First-principles data

crystal  symmetry  system  measured  functional  remark  volume [Å³ per atom]
MgBaOPo  P6₃mc, #186  +3% biaxial strain parallel to (0001)  -  GGA-PBEsol  -  28.7
antiperovskite AgMn₃N  -  -  volume 12.99 Å³/atom (diffraction)  r²SCAN  not the ground state  13.1
CuAuSb₂Se₄  I4̄, #82  -  -  HSE  -  28.7
Ga₆Co₃Ru₂Fe  C2/m, #12  -  -  HSE  -  12.2
SnAlZn₂Ba  I4mm, #107  -  -  vdW-DF-cx  -  23.6
Dion–Jacobson layered perovskite Nb₃Sr₂CsO₁₀  -  -  volume 14.71 Å³/atom (diffraction)  r2SCAN+D3(BJ)-ATM  -  14.9
4H-tin disulfide  -  at 4 GPa  -  rev-vdW-DF2  -  21.0
zirconium disilicide  Cmcm, #63  -3% biaxial strain parallel to (001)  unstrained ZrSi2 (Cmcm): volume 16.71 Å³/atom (diffraction)  r²SCAN  -  16.0
Nb₂Pb₃O₈  R3̄m, #166  -  -  HSE  -  16.3
Ga₇N₂P₂As₃  R3m, #160  +0.75% biaxial strain parallel to (0001)  -  r²SCAN  -  18.9
Li₂Na₂Cs₄TeSe₃  Fmm2, #42  at 4.5 GPa  -  PET-OMat-S (machine-learned potential)  -  28.7
HgCdSeS  Cc, #9  -  -  Stillinger-Weber (force field)  -  26.4
In4AlPAs4  Imm2  -  -  r²SCAN  -  26.7
BiRuTiLi  F4̄3m, #216  -  -  DFT-LDA  -  15.4
SnFe3Ge2  P6/mmm  -0.5% uniaxial strain along [11-20]  -  BEEF-vdW  -  15.6
ScRbTe₂  P6₃/mmc, #194  +1.6% biaxial strain parallel to (0001)  -  DFT-LDA  -  32.0